- Cl₆GaIn₂Rb in R3, No. 146, constrained to the RbScIn₂Cl₆ lattice: HSE06 hybrid DFT (remark: without LO-TO splitting) highest phonon wavenumber at q = 0 (without LO–TO splitting) 276 cm-1
- LiRuSbTi in F4̄3m, No. 216: optPBE-vdW (remark: without LO-TO splitting) highest phonon wavenumber at q = 0 (without LO–TO splitting) 394 cm-1
- BaAgAuF6 in C2, +4.5% shear strain between [001] and [010]: HSE06 hybrid DFT (remark: without LO-TO splitting) highest phonon wavenumber at q = 0 (without LO–TO splitting) 627 cm-1
- Ge₉Si₇ in P3m1, No. 156, uniaxial [0001] strain of +2.4%, laterally clamped: PET-OMat-S (machine-learned potential) (remark: without LO-TO splitting) highest phonon wavenumber at q = 0 (without LO–TO splitting) 458 cm-1
- AgRh₄Ti₅ in P4/mmm, No. 123: r2SCAN meta-GGA (remark: without LO-TO splitting) highest phonon wavenumber at q = 0 (without LO–TO splitting) 298 cm-1
- BMg₂Pd₂Pt₄ in I4/mmm, No. 139: GGA-PBEsol (remark: without LO-TO splitting) highest phonon wavenumber at q = 0 (without LO–TO splitting) 655 cm-1
- rock-salt BaO in Fm3̄m, No. 225: r2SCAN meta-GGA (remark: without LO-TO splitting) highest phonon wavenumber at q = 0 (without LO–TO splitting) 104 cm-1; vs expt.: highest zone-centre phonon 146 cm⁻¹ (infrared TO mode)
- CuNiTe in F4̄3m, No. 216, P = 15 GPa: r2SCAN meta-GGA (remark: without LO-TO splitting) highest phonon wavenumber at q = 0 (without LO–TO splitting) 269 cm-1
- Br₄K₂RbTl in P2/m, No. 10, +1.2% (001) biaxial strain: r2SCAN meta-GGA (remark: without LO-TO splitting) highest phonon wavenumber at q = 0 (without LO–TO splitting) 127 cm-1
- Cd₂Ir₃Zr₂ in R3̄m, No. 166, uniaxial [11̄00] strain of +2.4%: r2SCAN meta-GGA (remark: without LO-TO splitting) highest phonon wavenumber at q = 0 (without LO–TO splitting) 199 cm-1
- B₃CHf₂ in Imm2, No. 44: GGA-PBEsol (remark: without LO-TO splitting) highest phonon wavenumber at q = 0 (without LO–TO splitting) 853 cm-1
- HgSnSe in Cmme: GGA-PBEsol (remark: without LO-TO splitting) highest phonon wavenumber at q = 0 (without LO–TO splitting) 133 cm-1
- AgCuTl2S4 in I-42m: GGA-PBEsol (remark: without LO-TO splitting) highest phonon wavenumber at q = 0 (without LO–TO splitting) 290 cm-1
- Br₃CsK₂ in P3̄m1, No. 164: r2SCAN meta-GGA (remark: without LO-TO splitting) highest phonon wavenumber at q = 0 (without LO–TO splitting) 143 cm-1
- GeHfO₃ in R3m, No. 160: GGA-PBEsol (remark: without LO-TO splitting) highest phonon wavenumber at q = 0 (without LO–TO splitting) 655 cm-1
- ErPPt in F4̄3m, No. 216: GGA-PBEsol (remark: without LO-TO splitting) highest phonon wavenumber at q = 0 (without LO–TO splitting) 184 cm-1
- Ag₂CdSiTe₄ in I4̄2m, No. 121: GGA-PBEsol (remark: without LO-TO splitting) highest phonon wavenumber at q = 0 (without LO–TO splitting) 342 cm-1
- Cd₃Cu in Pmm2, No. 25: PET-OMAD-S (machine-learned potential) (remark: without LO-TO splitting) highest phonon wavenumber at q = 0 (without LO–TO splitting) 182 cm-1
- FSeZn in C2, No. 5, +2.4% (001) biaxial strain, out-of-plane dimension fixed: r2SCAN meta-GGA (remark: without LO-TO splitting) highest phonon wavenumber at q = 0 (without LO–TO splitting) 500 cm-1
- Ca₃Cl₃S₂SeTl₃ in Cm, No. 8, uniaxial [100] strain of +2%, laterally clamped: rVV10 (remark: without LO-TO splitting) highest phonon wavenumber at q = 0 (without LO–TO splitting) 236 cm-1
- CdCl₆KSb in P312, No. 149, -2% (0001) biaxial strain: r2SCAN meta-GGA (remark: without LO-TO splitting) highest phonon wavenumber at q = 0 (without LO–TO splitting) 252 cm-1
- CdPbSe₄Sn₂ in P2/m, No. 10, uniaxial [100] strain of -0.75%: GGA-PBEsol (remark: without LO-TO splitting) highest phonon wavenumber at q = 0 (without LO–TO splitting) 152 cm-1
- Ga₃Os in P4₂/mnm, No. 136, P = 9 GPa: GGA-PBEsol (remark: without LO-TO splitting) highest phonon wavenumber at q = 0 (without LO–TO splitting) 337 cm-1
- N2H8AtCl in F-43m: r2SCAN meta-GGA (remark: without LO-TO splitting) highest phonon wavenumber at q = 0 (without LO–TO splitting) 3289 cm-1